crystal  symmetry  system  method  remark  result  expt.
alpha-quartz germanium(IV) oxide  P3221, no. 154  at 1.5 GPa  AM05  -  mean atomic volume 13.5 Å^3/atom  GeO2 (P3121) at ambient pressure: volume 13.54 Å³/atom (298 K, diffraction)
TiCuAl2  Imm2  +4.5% uniaxial strain along [010]  GGA-PBE  -  density of electronic states g(E) within roughly 0.2 eV on either side of the Fermi level 0.856 states/eV per atom; ⟨v_F⟩ 3.468 10⁵ m/s; E_strain 16.03 meV/atom  -
1T-Li2MnO2  -  +0.5% uniaxial strain along [0001]  GGA-PBEsol  -  largest atomic spin magnetic moment 4.419 Bohr magnetons; E_strain 0.041 meV/atom; uniaxial stress (+ tensile, − compressive) 0.711 GPa  -
Ba2ZrSnO6  P4/mmm, no. 123  -  GGA-PBE  -  crystallographic density D_x 6.452 g cm⁻³; average nearest-neighbour interatomic distance 2.270 angstrom; a 4.224 angstrom; c lattice constant 8.377 angstrom; ⟨d⟩ from the Sn site to its 5 NNs 2.098 angstrom  -
SnGeSSe  Pmc21, no. 26  +1.5% uniaxial strain along [001]  rev-vdW-DF2  -  maximum first-shell bond length around tin 2.856 angstrom; strain averaged over the two transverse directions -0.259 %  -
Mn4InAlB4  Cmmm, no. 65  spins ferromagnetic  AM05  doubtful: it includes the strain energy of another functional's geometry  formation enthalpy -0.38 eV/atom  -
Y2InAl2N5  R3m, no. 160  -  GGA-PBE  -  conduction-band effective mass 0.37 m_0  -
VSnS4  -  nanosheet  GGA-PBEsol  -  electron work function 5.94 eV  -